Computed values

compound	space group	case	observed	functional	remark	result
nickeline (NiAs)	-	at 10 GPa	NiAs (P63/mmc) at ambient pressure: volume 14.07 Å³/atom (diffraction)	GGA-PBE	-	volume 13.6 Å³ per atom
WSeTe	-	nanosheet, +2.25% uniaxial strain along a shortest lattice vector, other dimensions held	-	GGA-PBEsol	without LO-TO splitting	highest zone-center phonon frequency 280 cm⁻¹
AgBiCl$_4$	-	nanosheet, +2% uniaxial strain along a shortest lattice vector	-	GGA-PBEsol	-	mean electron effective mass 0.52 electron masses
orthorhombic NaLiSb$_2$Se$_4$	#25	-	-	mBJ	doubtful	mean electron effective mass 0.07 electron masses
cubic ZnS	#216	at 12 GPa	-	GGA-PBE	-	enthalpy relative to the R3m structure -1.24 meV/atom
orthorhombic ZrW$_3$S$_8$	#25	-	-	GFN1-xTB (tight binding)	doubtful: it relaxed to a cell whose proportions differ from the given one's by over 8%; without LO-TO splitting	highest zone-center phonon frequency 421 cm⁻¹
Cr2HfZrN4	Cmmm	-4.5% biaxial strain in the (001) plane	-	GGA-PBE	-	density of states within about 0.2 eV of the Fermi level 0.338 states/eV per atom; spin polarisation near the Fermi level 6.71 %; largest spin moment on one atom 2.556 μB; energy relative to the unstrained cell 77.77 meV/atom; mean in-plane stress, positive in tension -27.58 GPa
hexagonal Ca$_2$Cl$_3$Br	#187	-	-	GGA-PBE	-	mean electron effective mass 0.51 electron masses